Ga3Al4As7 (I-4m2)
functional: PBEsol
lowest optical-branch frequency at the BZ center (negative for an imaginary mode): 47.58 cm^-1

Ag2CuAl3 (P3m1)
functional: PBEsol
remark: without LO-TO splitting
top zone-centre optical mode: 343 cm^-1

Mg5CdS2Se4 (P1)
functional: r²SCAN
mass density: 3.339 g/cm^3
avg. NN distance rNN: 2.501 Å
a-axis lattice constant: 7.200 Å
b: 7.201 Å
c-axis length: 7.206 Å
mean distance d_avg of the 4 nearest atoms from the Mg site: 2.537 Å

ordered Si0.5Ge0.5 (Iba2)
functional: BEEF-vdW
average volume per atom: 20 Å³ per atom

As4S3O (P1)
functional: r2SCAN+D3(BJ)
hole effective mass mh* harmonically averaged over directions: 0.773 m0
Hill shear modulus: 14.40 GPa
polycrystalline Young's modulus (Hill): 35.45 GPa
Γ-point frequency of the computational cell's topmost phonon branch: 532.8 cm^-1
isotropic Poisson ratio (VRH): 0.231

Al4NPSbAs (I-4)
functional: HSE06
average volume per atom: 19 Å³ per atom

α-Li2O
functional: AFQMC
E_coh: 4.031 eV per atom
experiment: cohesive energy 279.5 kcal/mol (atomization energy per formula unit)

CaLa2Te3 (P-3m1), applied [0001]–[1-100] shear of +1.8%
functional: HSE03
density of states N(E) averaged over approximately EF ± 0.2 eV: 0.356 states/eV per atom
elastic strain energy: 1.393 meV/atom
shear stress τ: 0.746 GPa

Ti4AlC2S (P-6m2)
functional: r2SCAN-L
density of states N(E) averaged over approximately EF ± 0.2 eV: 0.295 states/eV per atom

IrRh5Si4 (C2/m)
functional: r2SCAN+SOC
remark: doubtful: it includes the strain energy of another functional's geometry
mixing energy relative to Ir3Si2 and Rh3Si2 in the P-3m1 structure: 5.307 meV/atom

Ta2GaC MAX phase, +2.4% strain along [1-100], no Poisson relaxation
functional: WC
density of states N(E) averaged over approximately EF ± 0.2 eV: 0.407 states/eV per atom

ordered AsSeI0.25Br0.75 (Cm)
functional: HSE06+D3(BJ)
average volume per atom: 26 Å³ per atom

MgHfPd2 (P4/mmm)
functional: OFR2
average volume per atom: 17 Å³ per atom

ZrNbSi2Sb2 (P4mm)
functional: HSE06
remark: without LO-TO splitting
top zone-centre optical mode: 343 cm^-1

Hf2V3NbN6 (P-6m2)
functional: PBEsol
lowest optical-branch frequency at the BZ center (negative for an imaginary mode): 68.68 cm^-1
phonon contribution to the basal-plane electrical resistivity at 300 K: 23.18 μΩ-cm
phonon-limited electrical resistivity ρc at 300 K: 86.45 μΩ-cm
electron-phonon interaction constant lambda: 0.241
electronic mean free path at T = 300 K: 6.798 nm

Li5NBr2 (Immm), applied [010]–[100] shear of +2.25%
functional: B1WC
calculated Eg: 3.3 eV

TaSi (I41md), on the lattice of TaAs
functional: PBEsol
density of states N(E) averaged over approximately EF ± 0.2 eV: 0.868 states/eV per atom
mean Fermi speed: 2.380 10⁵ m/s

K2AgRhF6 (Fm-3m)
functional: r2SCAN+D3(BJ)
formation enthalpy: -2.2 eV per atom

KTaO3 (Pm-3m), under biaxial strain of +1.5% in the (110) plane
functional: WC
average volume per atom: 13 Å³ per atom
experiment: unstrained KTaO3 (Pm-3m): volume 12.69 Å³/atom (298 K, diffraction)

Y2IrSi (Amm2)
functional: r²SCAN
ρ(300 K): 68 μΩ-cm

V3Ag (Cmmm)
functional: r²SCAN
density of states N(E) averaged over approximately EF ± 0.2 eV: 1.042 states/eV per atom
mean Fermi speed: 2.815 10⁵ m/s
Hill shear modulus: 48.66 GPa
polycrystalline Young's modulus (Hill): 133.1 GPa
isotropic Poisson ratio (VRH): 0.367
aggregate compressional wave velocity VP: 5.535 km s⁻¹

ordered Mg1.75Zn0.25Sn (P-43m)
functional: SCAN
density of states N(E) averaged over approximately EF ± 0.4 eV: 0.136 states/eV per atom

NaAlS2 (R3m)
functional: r²SCAN
formation enthalpy: -1.4 eV per atom

CuZn2Si (Pmm2)
functional: r²SCAN
density of states N(E) averaged over approximately EF ± 0.2 eV: 0.291 states/eV per atom
mean Fermi speed: 9.539 10⁵ m/s
ħω_p (directional average): 8.243 eV

Sc2AsSe (P4/mmm)
functional: LDA
average volume per atom: 19 Å³ per atom

TiNiSi2 (Pmn2_1)
functional: r²SCAN
electron-phonon interaction constant lambda: 0.276
electronic mean free path at T = 300 K: 6.398 nm

Y2GeS (I-42d), in the In2GeS lattice
functional: r²SCAN
lowest optical-branch frequency at the BZ center (negative for an imaginary mode): -35.65 cm^-1

Zr2VAl3 (R-3m)
functional: TM
density of states N(E) averaged over approximately EF ± 0.2 eV: 0.886 states/eV per atom
spin polarisation near the Fermi level: -8.34 %
largest atomic spin magnetic moment: 0.571 Bohr magnetons

Ta2MnFeRu4 (I4/mmm)
functional: HSE06
average volume per atom: 15 Å³ per atom

AlBP2 (Pmn2_1), +0.75% uniaxial deformation along [100]
functional: LC-ωPBE
calculated Eg: 5.9 eV

ordered Cd0.2Zn0.8Se0.8Te0.2 (R3m), under biaxial strain of -0.8% in the (11-20) plane
functional: HSE06
average volume per atom: 25 Å³ per atom

Zr4RuCu (Cmmm)
functional: MACE-MPA-0 (machine-learned potential)
Hill shear modulus: 48.40 GPa
polycrystalline Young's modulus (Hill): 130.4 GPa
isotropic Poisson ratio (VRH): 0.347
aggregate compressional wave velocity VP: 5.219 km s⁻¹
aggregate shear-wave velocity VS: 2.527 km s⁻¹
elastic-constant Debye temperature TD: 315.0 K